Simulation summary

Compound & Space group & System & measured & Functional & Remark & Result \\
\hline
WCu3As4 & P-3m1 & no spin & - & r²SCAN+rVV10 & - & density 8.59 g/cm³; cohesive energy 3.95 eV/atom; states at Fermi level 0.487 per eV per atom \\
BrCu4I3 & I-42m, No. 121 & - & - & r2SCAN & - & energy of formation -0.23 eV per atom \\
Ni2Mo3Cl14 (nickel molybdenum chloride) & P-1, No. 2 & - & - & r²SCAN+U+rVV10 & - & density 3.14 g/cm³; energy above competing phases 44 meV/atom \\
Heusler MnRh2Si & - & (210) surface plane & - & r2SCAN & - & surface energy 1.98 J/m² \\
MgBeSe2 & I-42d & - & - & r²SCAN+rVV10 & - & energy of formation -1.16 eV per atom \\
PtGa2SiS6 & P21/c & - & - & r²SCAN+rVV10 & - & net moment 0.00 μB per atom \\
TiMn2C2 (titanium manganese carbide) & R-3m, No. 166 & - & - & r2SCAN & - & largest atomic moment 2.18 μB; magnetisation 1.00 T; size of the spin polarisation at Fermi level 25 %; lead of parallel spins over the best other order 37.8 meV per magnetic atom \\
CoFeSe3 (cobalt iron selenide) & C2/c, No. 15 & - & - & r²SCAN+rVV10 & the magnetic order is undecided & largest atomic moment 3.30 μB; magnetisation 0.13 T; size of the spin polarisation at Fermi level 10 %; lead of parallel spins over the best other order -141.4 meV per magnetic atom \\
As5RuSi2Sn & Cmce, No. 64 & - & - & r²SCAN+rVV10 & - & calculated band gap 0.00 eV \\
intermetallic V4CrRh & P4/nmm, No. 129 & - & - & r2SCAN & - & calculated band gap 0.00 eV \\
Ag2PtMoTe6 (silver platinum molybdenum telluride) & P3, No. 143 & - & - & r²SCAN+rVV10 & - & energy of formation -0.20 eV per atom \\
β-MgMoO4 & - & - & formation enthalpy -329.9 kcal/mol (298 K) & the RPA on formation and cohesion (on r²SCAN's orbitals) & - & formation energy by the RPA -2.38 eV per atom; cohesive energy by the RPA 5.30 eV per atom \\
Gd2NbO5 (gadolinium niobium oxide) & Cm, No. 8 & - & - & r2SCAN & - & density 7.11 g/cm³; energy above competing phases 40 meV/atom; cohesive energy 6.99 eV/atom \\
Sc4As3 (scandium arsenide) & Pnma, No. 62 & (001) surface plane & - & r²SCAN+rVV10 & - & work function 3.46 eV \\
Sr3ZnCoO6 & R-3c & - & - & r²SCAN+U & the magnetic order is undecided & largest atomic moment 1.01 μB; magnetisation 0.00 T; lead of parallel spins over the best other order 0.0 meV per magnetic atom \\
RbH2SeI & Pmma & - & - & diffusion Monte Carlo on cohesion (with LDA's fixed nodes) & - & cohesive energy by diffusion Monte Carlo 2.58 eV per atom \\
Cu3GaO3 (copper gallium oxide) & Amm2, No. 38 & no spin & - & r²SCAN+U & - & volume 10.5 Å³ per atom \\
CaGa5Si3 (calcium gallium silicide) & Pm, No. 6 & - & - & r2SCAN & - & net moment 0.00 μB per atom \\
Ti4NbMoAl2 & Amm2 & - & - & r2SCAN & - & shear modulus 56.3 GPa; Young's modulus 149 GPa \\
AgMgCdInTe4 & I-4 & light: sun, lifetime: 1, gap: HSE06, bands: semilocal & - & AMSET (on r²SCAN's bands) & - & mobility of electrons in the cell 470.6 cm²/(V s); mobility of holes in the cell 48.7 cm²/(V s) \\
YGa3O6 (yttrium gallium oxide) & P2_1/c, No. 14 & - & - & r2SCAN & - & volume 10.6 Å³ per atom \\
MgWMo2Se6 (magnesium tungsten molybdenum selenide) & P-1, No. 2 & - & - & r²SCAN+rVV10 & - & density 7.12 g/cm³; energy above competing phases 111 meV/atom; cohesive energy 4.57 eV/atom \\
Fe10O13(OH)2Br2 & C2 & - & - & r²SCAN+U+rVV10 & - & energy of formation -1.50 eV per atom \\
MoNiIrSi2 (molybdenum nickel iridium silicide) & Pm, No. 6 & - & - & r2SCAN & the magnetic order is undecided & largest atomic moment 0.16 μB; magnetisation 0.00 T; size of the spin polarisation at Fermi level 0.00 %; lead of parallel spins over the best other order -2 meV per magnetic atom \\
Ga3RhO6 (gallium rhodium oxide) & R3, No. 146 & (0001) surface plane & - & r²SCAN+rVV10 & - & surface energy 1.42 J/m² \\
GeIn2Po & I-42d, No. 122 & - & - & r²SCAN+rVV10 & - & energy of formation -0.12 eV per atom \\
CuGe3MgN5 & C2, No. 5 & - & - & r2SCAN & - & energy of formation -0.24 eV per atom \\
CuO (copper oxide) & Cccm, No. 66 & - & CuO (C2/c): volume 10.11 Å³/atom (diffraction) & r²SCAN+U & - & volume 9.8 Å³ per atom \\
Rh3PtIn2Sb2 (rhodium platinum indium antimonide) & Pm, No. 6 & - & - & r²SCAN+rVV10 & - & bulk modulus 123 GPa \\
WMoN4 (tungsten molybdenum nitride) & Pmmn, No. 59 & - & - & r2SCAN & - & volume 9.5 Å³ per atom \\
YSc2N3 (yttrium scandium nitride) & P-3m1, No. 164 & - & - & G₀W₀@r²SCAN & - & excess of the least direct gap over the band gap by G0W0 from r2SCAN 0.81 eV \\
intermetallic Fe6CoPt & Pm-3, No. 200 & - & - & r2SCAN & - & energy of formation -0.10 eV per atom \\